Computed values

W2S3Se (Cm) by HSE06@PBE => calculated smallest direct gap 2.046 eV
ZrS2O6 (No. 164) by HSE06+D3 (remark: doubtful: it relaxed to a cell whose proportions differ from the given one's by over 8%) => calculated smallest direct gap 5.246 eV
WOF4 (No. 15) by HSE06 => calculated smallest direct gap 6.246 eV
2H β-GaSe, +1% uniaxial strain along [0001] by B3LYP => calculated smallest direct gap 2.278 eV, median energy of the optical transitions 5.934 eV [observed: unstrained GaSe (P63/mmc): smallest direct gap 1.97 eV (powder, diffuse reflectance)]
ICl3 (No. 2) by r2SCAN+D3(BJ) => calculated smallest direct gap 1.881 eV
Kr (No. 225), at 1.5 GPa by B3LYP => calculated smallest direct gap 9.007 eV [observed: Kr (solid, Fm-3m) at ambient pressure: band gap 11.6 eV (single crystal)]
HgCd3Se4 (R3m), on the lattice of HgCd3S4 by PBEsol => calculated smallest direct gap 0.157 eV
PbRhTiLi (No. 216), on the lattice of LiZrRhPb by DD-RSH-CAM => calculated smallest direct gap 1.688 eV
C12H14N2O2S4 (P21/c) by SCAN => calculated smallest direct gap 1.659 eV
Mg4SnSiO8 (P3m1), +1% uniaxial strain along [1-100] by HSE06 => calculated smallest direct gap 4.779 eV
Na2Se5 (No. 12), +0.75% shear strain between [001] and [010] by LDA+SOC => calculated smallest direct gap 0.678 eV
Ba2Cu4Sn2SeS5Te2 (P1) by M06-SX => calculated smallest direct gap 1.980 eV